SrGa2Te2Se2 (0 2 3) (space group Cccm, orthorhombic) by r2SCAN+rVV10 (remark: may be polar) => surface energy σ 0.47 J m⁻²
SrRhBi (space group Pnma, orthorhombic) by DFT (r2SCAN) => current spin polarization P (majority minus minority) 0.00 %, smallest principal plasma frequency 2.70 eV, largest plasma energy ħω_p along any direction 3.63 eV, ρ × λ 20.9 10⁻¹⁶ Ω m², product of bulk resistivity and mean free path along the most favourable axis 16.6 10⁻¹⁶ Ω m², resistivity–mean free path product along the least favorable axis 27.0 10⁻¹⁶ Ω m²
BaZnF4 (barium zinc fluoride) (space group Cmc21, orthorhombic) by DFT (r2SCAN) => modulus of rigidity 27 GPa, E-modulus 72 GPa
FeCoP (space group Pnma, orthorhombic), double counting: fixed, kelvin: 600 by r2SCAN+DMFT at 600 K with a fixed double counting, paramagnetic => gap in the paramagnetic DMFT spectral function 0.0 eV
MgMnO3 ilmenite (0001) by HSE06, as a correction to r2SCAN+U+rVV10 => ionization energy (HSE06) 6.77 eV, electron affinity χ of the lowest-energy surface calculated with HSE06 2.86 eV
SrVO3 (space group P4/mbm, tetragonal) by r2SCAN+U => V/N 11.5 Å^3/atom; vs measured: SrVO3 (Pm-3m): volume = 11.32 Å³/atom (diffraction)
β1-Mg3In, interstitial H (H_{i}) by DFT (r2SCAN) => binding energy of a single interstitial H atom -0.14 eV, relaxation volume of one H interstitial -0.3 Å3, change in total magnetic moment of the cell on adding one H atom 0.00 Bohr magnetons
Ga11O15N (space group P1, triclinic) by hybrid DFT (HSE06) => magnetization M 0.00 Bohr magnetons per atom